DFT results

WSi (P2₁3) (+3% [111] uniaxial strain) was studied in DFT-PBEsol, where its volume equals 14.5 Å³ per atom.
C₁₆H₈Br₈GaS₄Se₈ (C2/c) was studied in r²SCAN+D3(BJ)-ATM, where its volume equals 19.0 Å³ per atom. When it is measured, the volume is 19.03 Å³/atom (293 K, diffraction).
Within PET-OMat-S (machine-learned potential), CrAu₃ (I4/mmm) is found to have a volume of 17.2 Å³ per atom.
NbTe₃ (Cmcm) was studied in r²SCAN+rVV10, where its volume equals 26.8 Å³ per atom.
Ti₂Mo₅ (C2/m) was studied in DFT-r2SCAN, where its volume equals 15.7 Å³ per atom.
Within HSE12s, TiV2W (Immm) (-1% biaxial strain in the (100) plane) is found to have a volume of 14.6 Å³ per atom.
Sn₃Pt₂Se₁₀ (P3̄m1) was studied in rev-vdW-DF2, where its volume equals 23.8 Å³ per atom.
Ni₂Cu₂Zn (R3̄m) was studied in r²SCAN+rVV10, where its volume equals 11.3 Å³ per atom.
W₂MoSe₄Te₂ (P3m1) (+1.5% (0001) biaxial strain) was studied in SevenNet-0+D3(BJ) (machine-learned potential), where its volume equals 22.3 Å³ per atom.
Ta₂GaCl₆ (C2/m) (-0.5% (001) biaxial strain) was studied in r²SCAN+rVV10, where its volume equals 22.9 Å³ per atom.
Within r²SCAN-L, NbAlF₃ (Pm3̄m) is found to have a volume of 15.5 Å³ per atom.
Within DFT-PBEsol, B2Al5P7 (R3m) (at 4 GPa) is found to have a volume of 17.2 Å³ per atom.
Within PET-OMat-S (machine-learned potential), Hf₂CoNiSi₂Ge₂ (P1) (ordering with P1 symmetry, 50% of pairs unlike) is found to have a volume of 14.9 Å³ per atom.
Within rev-vdW-DF2, MgBiF₆ (C2/m) is found to have a volume of 14.1 Å³ per atom.
CsKCa2As2 (P4mm) was studied in PET-OMat-S (machine-learned potential), where its volume equals 36.1 Å³ per atom.
C30H20 (P-1) was studied in PET-OMAD-S+D3(BJ) (machine-learned potential), where its volume equals 9.3 Å³ per atom.
PoCl₂ (P4/mmm) (initialized in the P4/mmm phase) was studied in DFT-HSE06, where its volume equals 27.5 Å³ per atom. When PoCl2 (Pmmm) is measured, the volume is 23.77 Å³/atom (diffraction).
Sc3Ni2Ag (P4/mmm) (+2.4% biaxial strain in the (100) plane) was studied in DFT-r2SCAN, where its volume equals 17.4 Å³ per atom.
Within MS-B86bl, HfSn3O8 (P422) is found to have a volume of 11.3 Å³ per atom.
Au₄In₃Sn₃Sb₂ (R3m) (+0.5% (0001) biaxial strain) was studied in DFT-r2SCAN, where its volume equals 25.1 Å³ per atom.
SeO2 (P1) was studied in rev-vdW-DF2, where its volume equals 15.9 Å³ per atom. Experiment gives SeO2 (P42/mbc) a volume of 14.65 Å³/atom (173 K, diffraction).
Within PET-OMat-S (machine-learned potential), Fe₁₃Ge₃ (Pm3̄m) (-3% [111] uniaxial strain) is found to have a volume of 11.4 Å³ per atom.
Within DFT-r2SCAN, Sr₂MoAgO₆ (C2/m) is found to have a volume of 13.5 Å³ per atom.
CuInTe₂ (copper indium telluride) (Pmn2₁) (+1.5% (001) biaxial strain) was studied in PET-OMAD-S (machine-learned potential), where its volume equals 30.1 Å³ per atom. As measured, unstrained CuInTe2 (I-42d) has a volume of 29.33 Å³/atom (diffraction).
VPd2Ge (I4/mmm) was studied in PET-OMat-S (machine-learned potential) (remark: not the ground state), where its volume equals 14.8 Å³ per atom.
Ti₂ZrRuN₄ (P6̄m2) (under 3 GPa) was studied in OFR2, where its volume equals 10.3 Å³ per atom.
WTa₅Ti₂ (P4̄m2) was studied in DFT (LDA), where its volume equals 16.9 Å³ per atom.
Within DFT-HSE06, Ba₂ZnO₃ (Immm) (+1% [100] uniaxial strain) is found to have a volume of 17.6 Å³ per atom. Experiment gives unstrained Ba2ZnO3 (C2/c) a volume of 17.36 Å³/atom (diffraction).
Within r²SCAN+D3(BJ), C₁₀H₈BrAs₃O₂ (P2₁/m) is found to have a volume of 12.9 Å³ per atom.
TaWCN (P3m1) was studied in DFT-r2SCAN, where its volume equals 10.8 Å³ per atom.
Within DFT-PBEsol, MnPdGa₂ (P4/mmm) (remark: not the ground state) is found to have a volume of 13.5 Å³ per atom.
TaCo₃ (I4/mmm) was studied in DFT-PBEsol, where its volume equals 11.6 Å³ per atom. Experiment gives TaCo3 (Pm-3m) a volume of 12.36 Å³/atom (diffraction).